Simulation summary

Calculations on InGaS2 in P-6m2 with r2SCAN+D3(BJ)-ATM yield an average volume per atom of 24 A^3/atom. Calculations on HfGeO4 in I41/a (-1.5% biaxial strain in the (001) plane) with PBEsol yield a m_e* of 0.73 m₀. With PBE+D3(BJ), we obtain for alpha-quartz SiO2 in P3121 (-1% biaxial strain in the (0001) plane) an energy relative to the unstrained structure of 0.848 meV atom⁻¹ and a mean biaxial stress (tension positive) of -0.941 GPa. With SevenNet-l3i5 (machine-learned potential), we obtain for the Co-Ga-Sn compound Co3Ga2Sn2 in Cm an average volume per atom of 16 A^3/atom. With r2SCAN+D4, we obtain for lithium indium gallium selenide (Li4In3GaSe8) in R3m (remark: doubtful: it includes the strain energy of another functional's geometry) a ΔH_f of -0.9 eV atom⁻¹. Calculations on Zr2FeSe2S2 in Cm (+1% biaxial strain in the (001) plane, other dimensions held) with PBE yield a largest local spin magnetic moment μ_spin of 2.275 μ_B, an energy relative to the unstrained structure of 1.749 meV atom⁻¹ and a mean biaxial stress (tension positive) of 1.390 GPa. With PBEsol, we obtain for Hf2N2O in Cmc21 (remark: doubtful) a ΔH_f of -2.0 eV atom⁻¹. Calculations on δ-GaSe (+1.2% biaxial strain in the (0001) plane) with r2SCAN+D3(BJ)-ATM yield a calculated electronic band gap of 1.2 eV. As measured, GaSe (P63mc) has a band gap of 3.5 eV (film, 1 layer, 77 K, scanning tunnelling spectroscopy).